Within r2SCAN+D3(BJ), a Pt2Pd7(11-20) slab [P-31m] (9.5 Å thick film) is found to have a workfunction of 5.1 eV. Within r2SCAN+D3(BJ), Te-site Bi (Bi_{Te}) in ZrTe2S6 [C2/m] (sublattice concentration 1/6) is found to have a unit cell dimension a of 11.99 Å, a unit cell dimension b of 3.735 Å, a lattice constant c of 10.68 Å, an avg. dopant–NN distance (6 neighbors) of 2.778 Å and a volume change per atom of -0.071 %. As-site P (P_{As}) in Th3P4-type Pa3As4 (sublattice concentration 1/16) was studied in DFT-HSE06 (remark: doubtful: it includes the strain energy of another functional's geometry), where its ΔE_sub equals -0.3 eV. Within DFT-r2SCAN, C substituting for Cl in La5Sn3Cl [P63/mcm] (1 in 4) is found to have a DOS within ~0.4 eV of E_F of 0.645 states/eV per atom. Within rev-vdW-DF2, Pb-site In (In_{Pb}) in α-PbO [P4/nmm] (sublattice concentration 1/16) is found to have a M_tot per cell of 0.999 Bohr magnetons and a maximum site-projected spin moment of 0.232 Bohr magnetons. GdAg2 [I4/mmm] was studied in MACE-MPA-0 (machine-learned potential), where its V/N equals 22 Å³/atom. In the lab, it shows a volume of 21.84 Å³/atom (diffraction). Within AM05, NiCu2Al [I4/mmm] is found to have a DOS within ~0.2 eV of E_F of 0.433 states/eV per atom and a mean carrier speed at the Fermi energy of 6.814 10⁵ m/s. Within DFT-HSE06, V2MnGeN [I4/mcm] (remark: doubtful) is found to have a magnetization M of 0.4 μB/atom. A neutral Te-on-Ti antisite in a sheet of TiGeTe4 (36-atom cell) was studied in HSEsol+SOC (remark: doubtful), where its ionisation energy equals 4.8 eV. a CuAlSSe(0 1 0) slab [Cc] (11.5 Å thick film) was studied in DFT-HSE06, where its avg. NN distance r_NN equals 2.277 Å, its separation of the film's two opposite outermost atomic planes equals 10.35 Å and its minimum interatomic distance equals 2.145 Å. Within DFT-r2SCAN, Nb-site Gd (Gd_{Nb}) (8-fold site) in γ-Nb5Si3 (sublattice concentration 1/20) is found to have a ΔE_sub of 2.4 eV. MnFeAs [F-43m] was studied in PBEsol+DMFT, where its largest long-lived d-shell local moment in the paramagnetic state equals 2.867 Bohr magnetons and its largest instantaneous d-shell moment m_inst equals 3.230 Bohr magnetons. Within DFT-r2SCAN, MnNi5 [Cmmm] is found to have a DOS within ~0.2 eV of E_F of 0.665 states/eV per atom, a spin polarization P close to the Fermi level of -56.47 % and a maximum site-projected spin moment of 3.616 Bohr magnetons. Within MACE-MPA-0 (machine-learned potential), a K2PuCl6(1 1 0) slab [C2/m] (5.9 Å thick film) is found to have a surface energy γ of 0.0 J/m^2. Within PBEsol+DMFT, the (110) surface of Co4Ni3 [Immm] (4.0 Å film) is found to have a calculated band gap of 0.0 eV. Nb4Ru4CN3 [I4mm] was studied in DFT-PBEsol, where its heat of formation equals -0.6 eV atom⁻¹. The (100) surface of NaAg4Cl5 [I4/mmm] (7.7 Å film) was studied in DFT-HSE06, where its ionisation energy equals 6.5 eV. Within BLYP+D3(BJ), RbCa2Cl5 [Immm] (remark: doubtful: it includes the strain energy of another functional's geometry) is found to have a heat of formation of -2.8 eV atom⁻¹. Within BEEF-vdW, a Ba5Sr2(11-20) slab [R-3m] (3.4 Å thick film) is found to have a workfunction of 2.4 eV. Within DFT-r2SCAN, YbMnSb2 [P4/nmm] is found to have a maximum site-projected spin moment of 4.044 Bohr magnetons. Experiment gives YbMnSb2 (orthorhombic Pnma) an ordered moment of 3.17 μB (single crystal, for Mn, single-crystal neutron diffraction). Within HLE16, a RbSnCl2I(1 1 0) slab [P-1] (4.6 Å thick film) is found to have a calculated band gap of 4.3 eV. Within vdW-DF-C09, a (100)-cut slab of Ca2Au2Al (thickness ≈ 15 Å, indices referred to the ordered cell) is found to have a DOS within ~0.2 eV of E_F of 0.514 states/eV per atom. Within mBEEF, Hf-site Ta (Ta_{Hf}) in HfTe2 [P6_3mc] (sublattice concentration 1/8) (remark: doubtful: it includes the strain energy of another functional's geometry) is found to have a ΔE_sub of 2.0 eV. Within vdW-DF, YSc5P6 [C2/m] (remark: doubtful: it includes the strain energy of another functional's geometry) is found to have a heat of formation of -1.6 eV atom⁻¹. Si-site Ge (Ge_{Si}) in SrRhCoSi2 [I-4m2] (sublattice concentration 1/10) was studied in DFT-r2SCAN, where its ΔE_sub equals 0.3 eV. Within PET-MAD-S 1.6 (machine-learned potential), Sc3GeN [P4/mbm] is found to have a V/N of 16 Å³/atom. Within r2SCAN+D3(BJ)-ATM+SOC, Ta4TiWMo10 [Cmmm] is found to have a DOS within ~0.4 eV of E_F of 0.575 states/eV per atom. B substituting for Zn in InGaZnO4 [R3m] (1 in 4) was studied in DFT-r2SCAN, where its calculated maximum bandgap in the neighbourhood of the Fermi energy equals 1.696 eV and its calculated electronic gap between occupied and empty levels equals 0.000 eV. Experiment gives undoped InGaZnO4 (phase not stated) a band gap of 3.4 eV. Within Stillinger-Weber (force field), ordered Hg0.75Cd0.25Te [Pc] is found to have an incompressibility of 42 GPa. RbLiWO4 [I-4] was studied in DFT-PBEsol, where its modulus of rigidity (Hill average) equals 10.74 GPa, its isotropic Young's modulus in the Voigt–Reuss–Hill (VRH) scheme equals 27.50 GPa, its elastic stiffness c11 equals 49.04 GPa, its elastic stiffness c12 equals 12.87 GPa and its elastic stiffness c13 equals 13.25 GPa. Ta3NbW3 [Amm2] was studied in DFT-r2SCAN, where its V/N equals 17 Å³/atom. ordered SrZnIn2.5Ga0.5 [Amm2] was studied in PET-OMat-S (machine-learned potential), where its polycrystalline shear wave velocity equals 1.853 km s⁻¹ and its elastic Debye temperature θ_D equals 207.6 K.